Calculated properties

ReMoS4 (R3m) by PBE+D3(BJ) → density 6.653 g/cm³, mean NN distance 2.397 Å, a-axis lattice constant 3.154 Å, cell length c 35.67 Å, average nearest-neighbor distance at the 6-coordinate Re site 2.395 Å
Co2Ru2GeSi3 (Pm) by PBEsol → density 7.821 g/cm³, mean NN distance 2.345 Å, a-axis lattice constant 5.624 Å, lattice constant b 2.941 Å, cell length c 6.122 Å, β (conventional cell) 90.08 °
Ir6NbBaSi4 (P6/mmm) by PBEsol → density 12.84 g/cm³, mean NN distance 2.531 Å, a-axis lattice constant 5.509 Å, cell length c 7.363 Å, average nearest-neighbor distance at the 20-coordinate Nb site 3.287 Å
PbSr3F8 (Pm-3m) by PBE → density 5.037 g/cm³, mean NN distance 2.547 Å, a-axis lattice constant 5.897 Å, average nearest-neighbor distance at the 8-coordinate Sr site 2.544 Å
nickel carbonate (R-3c), opposite spins on successive (10-10) layers by r²SCAN → density 4.420 g/cm³, mean NN distance 1.444 Å; vs observed: NiCO3 (gaspeite, R-3c): density 4.388 g/cm³
Zn3CdO4 (Imm2) by PBEsol → density 6.259 g/cm³, mean NN distance 2.014 Å, a-axis lattice constant 3.506 Å, lattice constant b 9.117 Å, cell length c 6.185 Å, average nearest-neighbor distance at the 5-coordinate Cd site 2.223 Å
TiNbAlC (P-6m2), P-6m2 order with 0% unlike pairs by PBEsol → density 5.337 g/cm³, mean NN distance 2.313 Å, a-axis lattice constant 3.062 Å, cell length c 27.55 Å
Cu2S (Pn-3m) by PBEsol → density 4.570 g/cm³, mean NN distance 2.110 Å, a-axis lattice constant 4.872 Å, average nearest-neighbor distance at the 4-coordinate S site 2.110 Å; vs observed: Cu2S (chalcocite, monoclinic, P21/c): density 5.6 g/cm³
Zn3Hf (Pm-3m) by PBEsol → density 9.913 g/cm³, mean NN distance 2.810 Å, a-axis lattice constant 3.974 Å, average nearest-neighbor distance at the 12-coordinate Hf site 2.810 Å
Pb3O2S (P-3m1) by PBEsol → density 9.609 g/cm³, mean NN distance 2.654 Å, a-axis lattice constant 3.817 Å, cell length c 9.388 Å, average nearest-neighbor distance at the 6-coordinate Pb site 2.709 Å
δ-YH2 (Fm-3m) by r²SCAN → density 4.292 g/cm³, mean NN distance 2.252 Å, a-axis lattice constant 5.201 Å, average nearest-neighbor distance at the 8-coordinate Y site 2.252 Å; vs observed: density 4.41 g/cm³, a = 5.203 Å (powder, minor phase in hydrogen-cycled Mg-Ni-Cu-Y alloy, XRD full-pattern fit)
4H-germanium by PBE → density 5.058 g/cm³, mean NN distance 2.488 Å, a-axis lattice constant 4.066 Å, cell length c 13.32 Å, closest interatomic contact involving germanium 2.485 Å; vs observed: a = 3.99, c = 13.107 Å (4-layer polytype, powder X-ray diffraction refinement); Ge (diamond, Fd-3m): density 5.36 g/cm³ (293 K)